## Fe₇Al₁₂ (space group P1̄, no. 2), (0 1 1̄) surface plane
r²SCAN results
work function φ: 4.3 eV

## Mn₇GaN₂ (space group P4/mmm, no. 123)
PBEsol+DMFT at 600 K with a fixed double counting, paramagnetic results
charge gap of the paramagnetic DMFT solution: 0.0 eV
maximum root-mean-square z component of the instantaneous local moment in DMFT: 4.01 μ_B
largest long-lived local moment of the paramagnet along a single axis from dynamical mean-field theory: 3.91 μ_B

## YUS₂ (space group R3̄m, no. 166)
r²SCAN results
density: 7.54 g/cc
energy above the convex hull of competing phases: 3 meV/atom
cohesive energy (E_coh): 5.88 eV per atom
density of states at the Fermi energy: 0.61 per eV per atom

## CaAl₂O₄ (monocalcium aluminate) (space group P2₁/m, no. 11)
r²SCAN results
enthalpy of formation: -3.3 eV per atom
experiment: CaAl2O4 (monoclinic, P21/c): formation enthalpy = -2323 kJ/mol

## Al₄SiO₈ (space group P2₁, no. 4)
r²SCAN results
mean atomic volume: 11 Å³/atom

## CaGa₂O₄ (calcium gallate) (space group C2, no. 5)
r²SCAN results
mean atomic volume: 14 Å³/atom
experiment: CaGa2O4 (P21/c): volume = 13.29 Å³/atom (diffraction)

## MgTa2N3 (space group P63/mcm)
r²SCAN results
computed VBM–CBM gap: 0.0 eV

## double perovskite NaLa₂OsO₆
HSE results
net magnetization: 0.0 μB/atom

## SrNiH₃ (space group Pm3̄m, no. 221)
r²SCAN results
bulk elastic modulus: 88 GPa

## MgHgS₂ (space group Pmn2₁, no. 31)
a photovoltaic cell's simulation (drift-diffusion, with HSE06's gap and AMSET on r2SCAN's bands) results
laser power converter efficiency at a wavelength of 450 nm: 44.4 %
fill factor (FF) under a 450 nm laser: 86 %
Isc per watt of incident laser power at 450 nm: 352 mA/W
Voc under 450 nm laser irradiation: 1.46 V

## CaAg₂S₂ (space group P3̄m1, no. 164)
r²SCAN results
bulk elastic modulus: 66 GPa

## Mn11Pd21 (space group P4/mmm)
r²SCAN results
density: 9.92 g/cc
energy above the convex hull of competing phases: 22 meV/atom
cohesive energy (E_coh): 4.24 eV per atom
density of states at the Fermi energy: 0.45 per eV per atom

## LiMgPO4 (space group Pnma)
diffusion Monte Carlo on cohesion (with LDA's fixed nodes, against r2SCAN) results
DMC correction to the cohesive energy: -0.07 eV per atom

## HfZr₅N₆ (space group P6₃/mcm, no. 193), (112̄1) surface plane
GGA-PBEsol results
E_surf: 2.4 J m-2

## Rb₂Na(CO₃)F (space group C2, no. 5)
r²SCAN results
enthalpy of formation: -2.1 eV per atom

## half-Heusler ZrPdPb (space group F-43m), (100) surface
r²SCAN results
E_surf: 1.5 J m-2

## MgZr₂Ag (space group P4mm, no. 99)
r²SCAN results
density: 6.15 g/cc
energy above the convex hull of competing phases: 8 meV/atom
cohesive energy (E_coh): 4.09 eV per atom
density of states at the Fermi energy: 0.54 per eV per atom

## K2Na2Gd4Nb2O13 (space group C2/c)
r²SCAN results
bulk elastic modulus: 93 GPa

## CaTeF₆ (space group Fm3̄m, no. 225)
the RPA on the bulk modulus (on r2SCAN's orbitals) results
bulk modulus in the random-phase approximation: 56.6 GPa

## PbCu2Se2S (space group Cmc21), (010) surface
r²SCAN results
E_surf: 0.2 J m-2

## Hf₄TiC₅ (space group I4/m, no. 87)
r²SCAN results
enthalpy of formation: -1.0 eV per atom

## W2Co21B6 (space group Fm-3m), (110) surface
r²SCAN results
E_surf: 3.0 J m-2

## Mn3Al10 (space group P63/mmc), (10-12) surface
r²SCAN results
work function φ: 4.2 eV

## orthorhombic germanium monosulfide (space group Pnma, no. 62)
AMSET (on r2SCAN's bands) results
μn in the cell: 138.9 cm2/V·s
hole drift mobility in the PV cell: 30.8 cm2/V·s